| compound | space group | system | theory | remark | result | experimental value |
|---|---|---|---|---|---|---|
| MoWS4 | - | two-dimensional crystal, uniaxial ΔL/L0 = +6% along the in-plane direction orthogonal to a shortest lattice vector | PBE | - | electron affinity 4.37 eV | - |
| wurtzite InN | P63mc, No. 186 | - | PBE | doubtful | elastic constant C44 45.51 GPa; Poisson's ratio (Hill average) 0.314; Vickers hardness (empirical estimate) 7.788 GPa; longitudinal speed of sound in a polycrystal 5.346 km/s; transverse speed of sound in a polycrystal 2.786 km/s; elastic Debye temperature 367.6 K | Vickers hardness = 11.2 GPa, Debye temperature = 660 K (298 K); InN (P63mc): C44 = 55 GPa (film, grazing-incidence inelastic x-ray scattering) |
| SnCd3Se3Te | Pm | on the lattice of SnGe3Se3Te | rVV10 | - | mean distance to the nearest neighbour 2.846 Å; mean distance from the Cd site to its 3 nearest neighbours 2.894 Å | - |
| α-Sn2P2O7 | P21/c, No. 14 | +3% equibiaxial strain in (001), other strain components zero | PET-OMat-S (machine-learned potential) | - | energy relative to the unstrained cell 5.187 meV/atom; mean in-plane stress, positive in tension 1.568 GPa | - |
| Sn9Si3O16 | C222, No. 21 | under biaxial strain of +1.5% in the (001) plane | r2SCAN | - | lattice constant a 11.93 Å; lattice constant b 12.16 Å; lattice constant c 5.696 Å; density 5.663 g/cm³; mean distance to the nearest neighbour 1.917 Å; shortest distance from Si to its first shell of neighbours 1.778 Å | - |
| HfCuSrO4 | I4mm, No. 107 | under an applied pressure of 10 GPa | PET-OMat-S (machine-learned potential) | - | volume 11.8 Å³ per atom | - |
| wurtzite ZnTe | P63mc | - | PBE+D3(BJ) | - | bulk modulus 50 GPa | ZnTe (cubic ZnS type, F-43m): bulk modulus = 51 GPa (mean cation polyhedral modulus, equals crystal's by symmetry) |
| Ni3VN | Pm-3m, No. 221 | - | SevenNet-l3i5 (machine-learned potential) | without LO-TO splitting | top optical phonon 376 cm⁻¹ | - |
| NaCl-type CsF | - | - | LDA | - | shear modulus (Hill average) 12.03 GPa; Young's modulus (Hill average) 32.27 GPa; elastic constant C11 66.98 GPa; elastic constant C12 17.34 GPa; elastic constant C44 7.06 GPa | shear modulus = 9.61 GPa (NaCl structure, polycrystal, 298 K, Voigt-Reuss-Hill average of single-crystal constants, from single-crystal elastic constants), Young's modulus = 25.41 GPa (NaCl structure, polycrystal, 298 K, Voigt-Reuss-Hill average of single-crystal constants, from single-crystal elastic constants), C11 = 44.06 GPa (NaCl structure, single crystal, 298 K, adiabatic, ultrasonic), C12 = 13.8 GPa (NaCl structure), C44 = 7.58 GPa (rocksalt) |
| AlPtMnTa | F-43m, No. 216 | - | LDA | - | net moment 0.06 μB per atom | - |
| AgCoO2 | P63mc | - | LAK | - | calculated smallest direct gap 0.885 eV | - |
| Au3Sn | Pm-3m | - | revPBE | - | density of states within about 0.2 eV of the Fermi level 0.358 states/eV per atom | - |